DFT results

DFT-r2SCAN gives In5SnSb3Te (P1) a shear modulus of 20 GPa and a Young's modulus of 51 GPa.
r2SCAN+U+rVV10 gives VMoO5 (P4/n) a volume of 13 Å³ per atom. When VMoO5 (P4/n) is measured, the volume is 13.30 Å³/atom (diffraction).
r2SCAN+rVV10 predicts that 1T-VCl2 has a formation energy of -1.8 eV per atom. As measured, it has a formation enthalpy of -108 kcal/mol (298 K).
r2SCANh predicts that Ba3WO6 (Fm-3m) has a formation energy of -2.8 eV per atom.
DFT-r2SCAN gives cubic Pt3Al (111) a work function of 5.1 eV.
r2SCAN+rVV10 predicts that Na4PbSi2Se6 (11-1) (C2) has a surface energy of 0.4 J/m².
DFT-r2SCAN predicts that Ba3Zn4 (Immm) has a magnetic moment of 0.0 μB per atom.
DFT-r2SCAN gives CoNi6Al (Fm-3m) a shear modulus of 100 GPa and a Young's modulus of 259 GPa.
DFT-r2SCAN gives Sc2Ni3Be (0001) (R-3m) (nonmagnetic calculation) a work function of 3.0 eV.
DFT-HSE06 gives NaGdSe2 (R-3m) a computed band gap of 2.7 eV.
r2SCAN+rVV10 gives NdTh (R-3m) a density of 9.51 g/cm³, an energy above competing phases of 48 meV/atom and a states at Fermi level of 1.35 per eV per atom.
DFT-r2SCAN predicts that SrAg2GeS4 (I222) (remark: without LO-TO splitting) has a highest zone-center phonon of 388 cm⁻¹.
DFT-r2SCAN gives alpha-TiO a formation energy of -2.8 eV per atom. Experiment gives it a formation enthalpy of -542.6 kJ/mol (298 K, Kubaschewski thermochemical tables).
optB86b-vdW predicts that SnH4 (C2/c) has a volume of 16 Å³ per atom.
DFT-r2SCAN gives BiMn2O5 (Pbam) a density of 7.17 g/cm³, an energy above competing phases of -62 meV/atom and a cohesive energy of 4.74 eV/atom. Measurements on it find a density of 7.133 g/cm³ (pycnometry).
DFT-r2SCAN predicts that LiMoS2 (-111) (P-1) (remark: perhaps lowered by a distortion) has a surface energy of 0.6 J/m².
rev-vdW-DF2 gives β-AuSe a formation energy of -0.1 eV per atom. As measured, AuSe (C2/m) has a formation enthalpy of -8.361 kJ/mol (powder, 298.15 K, EMF of solid-state galvanic cells).
DFT-r2SCAN predicts that LaCuGe2 (Cmcm) has a London penetration depth without defects in r2SCAN, with any correction for spin-orbit coupling of 65 nm, a coherence length without defects in r2SCAN, with any correction for spin-orbit coupling of 2780 nm, a product of λ and the phonons' mean square energy in r2SCAN, with any correction for spin-orbit coupling of 84 meV² and a logarithmic mean energy of the phonons that couple in r2SCAN, with any correction for spin-orbit coupling of 11.7 meV.
r2SCAN, from the optical spectrum gives Hf2FeAl3 (R-3m) (wavelength: 633, thickness: 10) a plasma energy of the free electrons of 3.92 eV.
derived from AMSET without the carriers' screening of phonons (r2SCAN's bands fitted to HSE06's, with spin-orbit coupling), and from the phonons' Boltzmann equation (r2SCAN+rVV10) predicts that Mg3HgTe4 (P-43m) has a peak figure of merit with electrons at 900 K for the lattice scaled from 300 K of 0.67.
DFT-HSE06 gives 2H-WSe2 (P63/mmc) a least vertical distance from the electrons' band to the next, near its edge, in HSE06, up to 5 eV of 0.69 eV.
DFT-PBEsol predicts that CdSiSb2 (I-42d) (temperature: 300) has a lattice thermal conductivity along c at 300 K by the Boltzmann equation in PBEsol of 4.96 W/(m K).
Boltzmann equation in the hybrid HSE06 predicts that LiBO2 (I-42d) has a share of the lattice thermal conductivity that is tunnelling between modes at 300 K by the Boltzmann equation in HSE06 of 1.35 %, a ratio of the lattice thermal conductivity in HSE06 at 300 K in the best direction to that in the worst of 1.07, a lattice thermal conductivity in HSE06 at 300 K in the worst direction of 35.88 W/(m K), a mean width of the phonons, as a share of their frequency, in HSE06 at 300 K of 0.8 % and a mean lattice thermal conductivity at 300 K by the Boltzmann equation in HSE06 of 36.66 W/(m K).
DFT-r2SCAN predicts that K3NO4 (Pnma) has an electronic permittivity by r2SCAN of 2.42.